Computed values

Compound	Symmetry	Case	Functional	Volume [Å3/atom]	observed
Si7Sn	I-42m	-	DFT-LDA	21.4	-
O6TiZn2Zr	C2/m	(001) plane strained biaxially by +1%	rigid-ion Morse (force field)	12.6	-
copper scandium oxide (CuScO2)	R3m	-	DFT (PBE)	13.0	CuScO2 (P63/mmc): volume 12.79 Å³/atom (250 K, diffraction)
Mg2O4Zr	Imma	+1% [010] uniaxial strain	MACE-MPA-0 (machine-learned potential)	12.3	-